Calculated properties

r2SCAN gives GaSb$_{3}$N$_{4}$ (No. 215) a volume of 16.6 Å³/atom.

PBE gives LaGaO3 (Imma) (+1.5% uniaxial strain along [001]) an energy relative to the unstrained cell of 1.955 meV/atom and a uniaxial stress, positive in tension of 3.590 GPa.

PET-OMAD-S (machine-learned potential) predicts that hexagonal WN (No. 187) ((0001) biaxial strain, ε = -2.25%) has an energy relative to the unstrained cell of 17.45 meV/atom and a mean in-plane stress, positive in tension of -13.08 GPa.

PBEsol predicts that Pb$_{2}$TiNbO$_{6}$ (No. 123) has a volume of 12.6 Å³/atom.

PET-OMat-S (machine-learned potential) predicts that PdNiSi$_{4}$ (No. 166) (remark: doubtful: it relaxed to a cell whose proportions differ from the given one's by over 8%; without LO-TO splitting) has a highest zone-center phonon frequency of 336 cm-1.

PBE gives KHgSb (No. 194) a lattice constant a of 4.899 Å, a density of 5.495 g/cm³ and a mean distance to the nearest neighbour of 3.173 Å. As measured, KHgSb (P63/mmc) has a = 4.78, c = 10.22 Å (powder diffraction).

PBEsol predicts that rock-salt EuS (Fm-3m) (-0.8% uniaxial strain along [111]) has a calculated band gap of 0.00 eV. In experiments on unstrained EuS (rocksalt, Fm-3m), the band gap is 1.65 eV (298 K).

PBE gives Y$_{2}$Sc$_{3}$N$_{5}$ (No. 166) a formation energy of -1.79 eV/atom.

r2SCAN gives Ga$_{3}$NPAs (No. 156) a density of states within about 0.2 eV of the Fermi level of 0.077 states/eV per atom.

PBEsol predicts that InGa$_{2}$AlSe$_{6}$ (No. 146) has a formation energy of -0.52 eV/atom.

r2SCAN gives tetragonal ZrOS ((001) biaxial strain, ε = +2%) a lowest optical phonon at the zone centre (negative if imaginary) of 159.3 cm⁻¹, a mean electronic relative permittivity of 9.277 and a long-wavelength refractive index (mean over directions) of 3.046.

SevenNet-l3i5+D3(BJ) (machine-learned potential) predicts that In$_{3}$GaTe$_{2}$Se$_{2}$ (No. 156) (ε_[11-20] = +1.6%, uniaxial) has a volume of 31.5 Å³/atom.